Calculated properties

Task: estimate the DFT-r2SCAN result for Rb2K4O3 (I4/mmm).
Answer: net magnetic moment 0.00 μB per atom

Q: What does DFT-r2SCAN give for CsBi2F7 (Cmmm)?
A: The density is 6.24 g/cm³, the energy above competing phases is 51 meV/atom and the cohesive energy is 3.80 eV/atom.

Task: estimate the DFT-r2SCAN result for Mn2RhGe (P4/mmm).
Answer: density 8.42 g/cm³, cohesive energy 4.31 eV/atom and states at Fermi level 0.578 per eV per atom

Q: What does r²SCAN+U give for La2CoVO6 (P21/c)?
A: The net magnetic moment is 0.00 μB per atom.

Q: What does r²SCAN+rVV10 give for CsV2HS2 (P4/mmm)?
A: The density is 4.40 g/cm³, the energy above competing phases is -71 meV/atom and the cohesive energy is 4.32 eV/atom.

Q: What does DFT-r2SCAN give for AuSnF8 (P1) (spin-unpolarized)?
A: The formation energy is -1.77 eV per atom.

Q: What does DFT-r2SCAN give for B4C3 (I-43d)?
A: The density is 2.54 g/cm³ and the cohesive energy is 6.61 eV/atom.

Q: What does DFT-PBE give for BaNiSn3 (I4mm)?
A: The density is 7.00 g/cm³, the energy above competing phases is -24 meV/atom, the cohesive energy is 3.71 eV/atom and the states at Fermi level is 0.41 per eV per atom.

Q: What does r²SCAN+rVV10 give for LiH6AsO6 (P3)?
A: The net magnetic moment is 0.00 μB per atom.

Task: estimate the DFT-PBE result for Nb5C4S (R3m).
Answer: energy above competing phases 57 meV/atom, cohesive energy 7.57 eV/atom and states at Fermi level 0.30 per eV per atom

Q: What does r²SCAN+U give for LiFeGe2O6 (C2/c)?
A: The largest atomic moment is 3.98 μB, the magnetisation is 0.00 T and the lead of parallel spins over the best other order is -10 meV per magnetic atom.
In experiments on LiFeGe2O6 (P21/c), the ordered moment is 4.48 μB (for Fe, at 1.5 K, by neutron diffraction).

Q: What does DFT-r2SCAN give for Na2Al3Ti2O9 (Cm)?
A: The formation energy is -3.00 eV per atom.

Q: What does r²SCAN+U give for CaSc2O4 (Fd-3m)?
A: The density is 3.46 g/cm³.
Experiment gives CaSc2O4 (Pnma) a density of 3.89 g/cm³.

Task: estimate the DFT-r2SCAN result for Na8Pd9Pb3 (Cmm2).
Answer: theoretical band gap 0.00 eV

Task: estimate the DFT-r2SCAN result for Li2VS2 (P-3m1).
Answer: formation energy -1.36 eV per atom

Task: estimate the DFT-r2SCAN result for Zr3Pd2CuGa3 (P-62m).
Answer: states at Fermi level 0.54 per eV per atom

Q: What does DFT-r2SCAN give for KMgNbOF5 (P4mm)?
A: The density is 3.29 g/cm³, the energy above competing phases is 152 meV/atom and the cohesive energy is 5.05 eV/atom.

Task: estimate the DFT-r2SCAN result for LiBe4PSe3 (P3m1).
Answer: volume 17.2 Å³ per atom

Q: What does r²SCAN+U give for BaFe3Hf4O12 (Im-3)?
A: The net magnetic moment is 0.00 μB per atom.

Q: What does DFT-HSE06 give for Ruddlesden-Popper Ba2ZrO4 (I4/mmm)?
A: The volume is 16.8 Å³ per atom.
Measurements on it find a volume of 17.16 Å³/atom (diffraction).

Q: What does r²SCAN+rVV10 give for ordered Ba0.5Sr0.5I2 (P4/mmm)?
A: The density is 4.56 g/cm³ and the cohesive energy is 3.64 eV/atom.

Task: estimate the DFT-PBE result for MgZrRu2 (Fm-3m).
Answer: net magnetic moment 0.00 μB per atom

Q: What does DFT-r2SCAN give for Mg3Mn2FeGe3 (Pmmn)?
A: The volume is 16.9 Å³ per atom.

Q: What does r²SCAN+rVV10 give for MgBe2As2 (P-3m1)?
A: The volume is 15.8 Å³ per atom.

Q: What does DFT-HSE06 give for Na3MoCl6 (P63/mcm)?
A: The theoretical band gap is 3.81 eV.

Task: estimate the r²SCAN+U+rVV10 result for MnF2·H2O (Amm2).
Answer: largest atomic moment 4.17 μB, magnetisation 0.00 T and lead of parallel spins over the best other order -12 meV per magnetic atom

Task: estimate the r²SCAN+U result for NaMnF5 (C2/m).
Answer: density 3.05 g/cm³ and energy above competing phases 26 meV/atom

Task: estimate the G0W0@r²SCAN result for Rb4OBr2 (I4/mmm).
Answer: theoretical excess of the least direct gap over the band gap by G0W0, before the exciton 0.00 eV

Task: estimate the DFT-r2SCAN result for pyrophanite (MnTiO3).
Answer: formation energy -2.83 eV per atom
Measurements on it find a formation enthalpy of -1359 kJ/mol (hexagonal, 298 K).

Q: What does DFT-r2SCAN give for Mg2RhB2 (Cmmm)?
A: The density is 4.88 g/cm³, the energy above competing phases is 112 meV/atom, the cohesive energy is 4.49 eV/atom and the states at Fermi level is 0.30 per eV per atom.

Task: estimate the DFT-r2SCAN result for Zn3NiS4 (Pm-3m).
Answer: largest atomic moment 1.32 μB, magnetisation 0.00 T and lead of parallel spins over the best other order -332 meV per magnetic atom

Task: estimate the DFT-PBE result for Cs2ThBr6 (Fm-3m) (compare: mixture).
Answer: volume in PBE 43.14 Å³ per atom and formation energy in PBE -1.866 eV per atom